Simulation summary

Q: What does r2SCAN+rVV10 give for a (201) slab of TiV2O4 (No. 65)?
A: The VBM depth below vacuum is 3.10 eV.

Q: What does r2SCAN+rVV10 give for Ba2MgAg3Bi4 (No. 115)?
A: The average volume per atom is 29.4 Å³/atom.

Measurements on Rb2ThMo3O12 (C2/c) find a volume of 16.41 Å³/atom (293 K, diffraction).
Q: What does r2SCANh give for Rb2ThMo3O12 (No. 15)?
A: The average volume per atom is 16.4 Å³/atom.

Task: estimate the G0W0 from r2SCAN result for zircon thorium germanate (start: r²SCAN, carriers: electrons).
Answer: G0W0 electron effective mass along the lightest direction 0.26 mₑ, G0W0 electron effective mass along the heaviest direction 0.35 mₑ, assured DOS mass md* for electrons from G₀W₀ 0.31 mₑ, G0W0 Fermi surface complexity factor for electrons 1 and assured electron complexity factor (G0W0) 1

Task: estimate the r²SCAN result for a (111) slab of osmium digermanide (No. 12).
Answer: specific surface energy 1.46 J m-2

Task: estimate the r²SCAN result for rubidium ditungstate (No. 14).
Answer: theoretical density 6.34 g/cm³, signed distance to the hull of all other phases (positive above) -19 meV/atom and E_coh 5.78 eV/atom

Q: What does r²SCAN give for CuMgSe3 (C2/c)?
A: The formation energy from the elements is -0.43 eV/atom.

Q: What does HSE06 give for M-fergusonite dysprosium tantalate?
A: The κL along the highest-κL direction (BTE, HSE06, 300 K) is 6.77 W/(m K).

Task: estimate the r2SCAN+U, quasi-harmonic to first order result for Gd3CuO6 (No. 2).
Answer: directionally averaged coefficient of linear thermal expansion αL at 300 K from r2SCAN+U 7.6 ppm/°C, mean linear thermal expansion coefficient from 300 to 1000 K calculated with r2SCAN+U 8.8 ppm/°C, average Grüneisen parameter at 300 K (r2SCAN+U) 1.22 and r2SCAN+U thermal pressure coefficient at 300 K 3.03 MPa/K

Task: estimate the r²SCAN result for RuPt8 (I4/mmm).
Answer: modulus of rigidity 82 GPa and modulus of elasticity 221 GPa

Task: estimate the phonons alone in r2SCAN, at 300 K result for MgAg3 (No. 139).
Answer: electron λ_mfp (300 K, r2SCAN) 30.6 nm

Task: estimate the HSE06 result for neodymium oxycarbonate (No. 63) (remark: 4f levels left out).
Answer: computed smallest valence-to-conduction band separation at the same k-point 5.54 eV

Q: What does r²SCAN give for the (001) surface of MgHgCd2S4 (I-42m)?
A: The specific surface energy is 0.64 J m-2.

Q: What does r2SCAN+U give for a (11-2) slab of ZnNiP4O12 (No. 15) (remark: may be polar)?
A: The specific surface energy is 0.86 J m-2.

Q: What does Meep, on r2SCAN give for Pr3Pd4Ge4 (No. 71)?
A: The wire-grid polarisation extinction ratio for 248 nm light is 28.3 dB and the wire-grid transmission for the passed polarisation at 248 nm is 45 %.

Q: What does r2SCAN+rVV10 give for TlAsF6 (R-3)?
A: The net magnetic moment μ is 0.00 μ_B/atom.